[r²SCAN] Cu2Al2SeSTe2 [C2], +3% uniaxial strain along [010]: a = 12.55 Å, lattice parameter b = 5.935 Å, length of lattice vector c = 5.704 Å, ρ_calc = 4.790 g cm⁻³, average nearest-neighbour interatomic distance = 2.398 Å, shortest Te nearest-neighbour distance = 2.571 Å
[r²SCAN] Cd1 Hg3 Se5 Zn1 [Imm2], 2 GPa: a = 4.224 Å, lattice parameter b = 4.224 Å, length of lattice vector c = 30.23 Å, ρ_calc = 7.231 g cm⁻³, average nearest-neighbour interatomic distance = 2.578 Å, shortest Cd nearest-neighbour distance = 2.617 Å
[r²SCAN] Ca3 Ge4 Sr1 [Cm], +2% uniaxial deformation along [100]: a = 9.427 Å, lattice parameter b = 8.082 Å, length of lattice vector c = 5.947 Å, ρ_calc = 3.979 g cm⁻³, average nearest-neighbour interatomic distance = 2.866 Å, shortest Ge nearest-neighbour distance = 2.578 Å
[r²SCAN] Al3PAs2 [Imm2], +3% biaxial strain in the (001) plane: a = 4.086 Å, lattice parameter b = 12.25 Å, length of lattice vector c = 5.437 Å, ρ_calc = 3.195 g cm⁻³, average nearest-neighbour interatomic distance = 2.425 Å, shortest P nearest-neighbour distance = 2.397 Å
[r²SCAN] Al3NP2 [P63mc]: a = 3.617 Å, length of lattice vector c = 17.87 Å, ρ_calc = 2.574 g cm⁻³, average nearest-neighbour interatomic distance = 2.126 Å
[r²SCAN] LiNbO2 [R3m]: a = 2.895 Å, length of lattice vector c = 15.88 Å, ρ_calc = 5.699 g cm⁻³, average nearest-neighbour interatomic distance = 2.105 Å
[r²SCAN] Hf2CS MAX phase [P63/mmc]: a = 3.378 Å, length of lattice vector c = 12.02 Å, ρ_calc = 11.21 g cm⁻³, average nearest-neighbour interatomic distance = 2.381 Å [experiment: a = 3.36, c = 11.99 Å (MAX phase)]
[r²SCAN] Ag1 Ca1 Cu1 Si2 [I-4m2]: a = 4.148 Å, length of lattice vector c = 10.22 Å, ρ_calc = 5.054 g cm⁻³, average nearest-neighbour interatomic distance = 2.557 Å, shortest Ca nearest-neighbour distance = 3.153 Å, d_max from Ca to its first coordination shell = 3.291 Å
[r²SCAN] 3R-LaCuO2: a = 3.853 Å, length of lattice vector c = 16.89 Å, ρ_calc = 5.380 g cm⁻³, average nearest-neighbour interatomic distance = 1.958 Å [experiment: a = 3.833, c = 17.092 Å (delafossite)]
[GGA-PBEsol] Mg2LaHgP3 [P63/mmc]: a = 4.247 Å, length of lattice vector c = 21.07 Å, ρ_calc = 4.854 g cm⁻³, average nearest-neighbour interatomic distance = 2.613 Å, shortest La nearest-neighbour distance = 2.976 Å, d_max from La to its first coordination shell = 2.976 Å
[r2SCAN+D3(BJ)] Se4 Sn3 Te2 [P3m1]: a = 3.918 Å, length of lattice vector c = 19.17 Å, ρ_calc = 6.042 g cm⁻³, average nearest-neighbour interatomic distance = 2.778 Å, shortest Sn nearest-neighbour distance = 2.737 Å, d_max from Sn to its first coordination shell = 2.900 Å
[r²SCAN] Al1 B2 Ga1 Sb4 [Cm]: a = 13.27 Å, lattice parameter b = 3.999 Å, length of lattice vector c = 7.092 Å, ρ_calc = 5.413 g cm⁻³, average nearest-neighbour interatomic distance = 2.383 Å, lattice angle β of the conventional cell = 99.37 deg
[r²SCAN] Nb1 Pd3 [Fmmm]: a = 5.516 Å, lattice parameter b = 5.518 Å, length of lattice vector c = 8.025 Å, ρ_calc = 11.21 g cm⁻³, average nearest-neighbour interatomic distance = 2.758 Å, average nearest-neighbor distance around Pd (CN = 12) = 2.785 Å
[r²SCAN] SrIn2Se4 [I422]: a = 7.866 Å, length of lattice vector c = 6.712 Å, ρ_calc = 5.063 g cm⁻³, average nearest-neighbour interatomic distance = 2.713 Å, average nearest-neighbor distance around In (CN = 4) = 2.608 Å
[r²SCAN] Au2 Cs1 Rb1 Se4 Te2 [C2], +1% uniaxial deformation along [100]: a = 6.977 Å, lattice parameter b = 12.87 Å, length of lattice vector c = 7.868 Å, ρ_calc = 5.716 g cm⁻³, average nearest-neighbour interatomic distance = 2.685 Å, shortest Rb nearest-neighbour distance = 3.536 Å
[r2SCAN+D3(BJ)] Pd1 Pt1 Se4 [C2/m], +1.5% isotropic strain within the (100) plane: a = 11.77 Å, lattice parameter b = 3.800 Å, length of lattice vector c = 6.581 Å, ρ_calc = 8.401 g cm⁻³, average nearest-neighbour interatomic distance = 2.524 Å, shortest Pt nearest-neighbour distance = 2.520 Å
[r²SCAN] D022 TaAl3 [I4/mmm]: a = 3.836 Å, length of lattice vector c = 8.504 Å, ρ_calc = 6.951 g cm⁻³, average nearest-neighbour interatomic distance = 2.712 Å, shortest Ta nearest-neighbour distance = 2.712 Å, d_max from Ta to its first coordination shell = 2.863 Å [experiment: a = 3.839, c = 8.535 Å (D022), density 7.02 g/cm³ (298 K)]
[r²SCAN] Mg2 O4 Zr1 [C2/m]: a = 10.93 Å, lattice parameter b = 3.335 Å, length of lattice vector c = 5.147 Å, ρ_calc = 3.756 g cm⁻³, average nearest-neighbour interatomic distance = 1.982 Å, lattice angle β of the conventional cell = 106.1 deg
[r²SCAN] In5P2As3 [I-4m2]: a = 4.265 Å, length of lattice vector c = 30.09 Å, ρ_calc = 5.223 g cm⁻³, average nearest-neighbour interatomic distance = 2.604 Å
[r²SCAN] Ga3BP4 [P-4m2]: a = 3.667 Å, length of lattice vector c = 10.65 Å, ρ_calc = 3.986 g cm⁻³, average nearest-neighbour interatomic distance = 2.242 Å
[GGA-PBEsol] As1 O2 Y2 [I4/mmm]: a = 3.741 Å, length of lattice vector c = 12.65 Å, ρ_calc = 5.340 g cm⁻³, average nearest-neighbour interatomic distance = 2.418 Å
[r²SCAN] Fe2 Mn1 Ni1 [R-3m]: a = 2.606 Å, length of lattice vector c = 24.94 Å, ρ_calc = 7.653 g cm⁻³, average nearest-neighbour interatomic distance = 2.530 Å
[r²SCAN] CsCl-type VRu: a = 2.986 Å, ρ_calc = 9.479 g cm⁻³, average nearest-neighbour interatomic distance = 2.586 Å, shortest V nearest-neighbour distance = 2.586 Å, d_max from V to its first coordination shell = 2.586 Å [experiment: a = 3 Å (diffraction)]
[r²SCAN] Ba1 P2 Rh1 Ti1 [F222]: a = 5.613 Å, lattice parameter b = 5.614 Å, length of lattice vector c = 13.22 Å, ρ_calc = 5.581 g cm⁻³, average nearest-neighbour interatomic distance = 2.620 Å, average nearest-neighbor distance around Ti (CN = 4) = 2.426 Å